Calculated properties

Task: estimate the DFT (PBE) result for the (001) surface of ScBN2 (C2/m) (9.9 Å film).
Answer: electronic DOS in a window of about ±0.2 eV centered on the Fermi energy 0.130 states/eV per atom

Task: estimate the DFT (r2SCAN) result for NbTaC2 (R-3m).
Answer: length of lattice vector a 3.162 Å and c lattice constant 15.50 Å

Task: estimate the MACE-MPA-0 (machine-learned potential) result for Hf3ZrO8 (Cmmm).
Answer: enthalpy of formation -3.7 eV per atom

Q: What does DFT (PBEsol) give for the neutral aluminum vacancy (V_Al) in AlGa3O6 (Cm) (40 atoms per supercell, pure elements as reference)?
A: The defect formation energy is 12.5 eV.

Task: estimate the DFT (PBEsol) result for a neutral chlorine-on-sulfur antisite defect (Cl_S) in sulfohalite (Na6S2O8FCl) (36 atoms per supercell, pure elements as reference).
Answer: defect formation energy 9.5 eV

Q: What does PW91 give for the (100) surface of BiIn (P4/nmm) (d_slab = 12.4 Å) (remark: doubtful: it includes the strain energy of another functional's geometry)?
A: The specific surface energy is 0.4 J m-2.

Task: estimate the DFT (PBEsol) result for the (11-20) surface of Al4GaAs4Sb (R3m) (d_slab = 8.2 Å).
Answer: mean distance to the closest neighbouring atom 2.457 Å, film thickness measured between the outermost atomic centers 7.254 Å and minimum distance between any two atoms 2.426 Å

Q: What does SevenNet-l3i5+D3(BJ) (machine-learned potential) give for Ga2InYO6 (R3)?
A: The V/N is 12 Å3/atom.

Task: estimate the SevenNet-0 (machine-learned potential) result for SnSiO4 (P2).
Answer: V/N 17 Å3/atom

Task: estimate the DFT (r2SCAN) result for the (110) surface of chalcopyrite AgInS2 (I-42d) (6.3 Å film).
Answer: conduction band minimum below the vacuum level 4.3 eV

Q: What does PBE+D4 give for the (110) surface of zinc-blende GaP (d_slab = 7.7 Å)?
A: The specific surface energy is 1.1 J m-2.
In experiments on it, the surface energy is 0.94 J/m² ((110) face, fracture energy, fracture experiments).

Task: estimate the DFT (r2SCAN) result for a neutral S-on-Se antisite in Li3PS2Se2 (Fmm2) (32-atom cell, from the pure elements) (remark: doubtful: it includes the strain energy of another functional's geometry).
Answer: defect formation energy -0.4 eV

Task: estimate the r2SCAN+rVV10 result for indium substituting for tin (In_Sn) in SnTiBa2O6 (Fm-3m) (on 1 of 4 sublattice sites).
Answer: calculated widest DOS gap near the Fermi level E_F 3.082 eV and calculated highest occupied to lowest unoccupied eigenvalue gap 0.000 eV

Q: What does DFT (PBEsol) give for Al2Co3Ir3 (P-6m2)?
A: The electronic DOS in a window of about ±0.4 eV centered on the Fermi energy is 1.238 states/eV per atom, the degree of spin polarisation around E_F is -37.87 % and the highest spin moment of any atom is 1.297 μB.

Task: estimate the DFT (PBE) result for a 2D form of Sc4S3Se3.
Answer: length of lattice vector a 3.807 Å, b lattice parameter 6.595 Å and out-of-plane distance between the outermost atoms 6.325 Å

Task: estimate the DFT (PBEsol) result for indium substituting for zinc (In_Zn) in zinc-blende ZnS (F-43m) (on 1 of 16 sublattice sites).
Answer: total spin magnetic moment of the cell 0.923 μB and highest spin moment of any atom 0.228 μB

Q: What does DFT (PBE) give for Nb3B2 (P4/mbm)?
A: The calculated bandgap is 0.0 eV.
In the lab, it shows a band gap of 0 eV (metallic, no gap).

Task: estimate the PW91 result for the (001) surface of body-centered cubic Mo (d_slab = 6.3 Å).
Answer: calculated bandgap 0.0 eV
Measurements on bulk Mo (Im-3m) find a band gap of 0 eV (a metal, no gap).

Task: estimate the DFT (PBEsol) result for the (010) surface of Cd3Zn2S5 (Cm) (4.0 Å film).
Answer: calculated direct band gap 2.444 eV

Q: What does DFT (PBEsol) give for MoHfN2 (P-6m2) (remark: without LO-TO splitting)?
A: The highest phonon wavenumber at q = 0 (without LO–TO splitting) is 527 1/cm.

Q: What does DFT (PBEsol) give for tetragonal TiPbO3 (remark: doubtful)?
A: The c lattice constant is 4.191 Å.
As measured, TiPbO3 (P4mm) has a = 3.904, c = 4.152 Å (tetragonal perovskite, 300 K).

Q: What does DFT (PBEsol) give for a neutral Ni-on-S antisite in millerite (NiS) (R3m) (30-atom cell)?
A: The mean radial displacement of the defect's first coordination shell (positive outward) is -0.018 Å and the max. displacement of host atoms is 0.389 Å.

Q: What does DFT (PBEsol) give for the (001) surface of GaScN2 (Fd-3m) (d_slab = 4.4 Å)?
A: The specific surface energy is 1.0 J m-2.

Q: What does PBE+D3 give for the neutral germanium vacancy (V_Ge) (5-fold site) in Be2CaGe2 (P4/nmm) (30 atoms per supercell)?
A: The electronic DOS in a window of about ±0.4 eV centered on the Fermi energy is 0.166 states/eV per atom.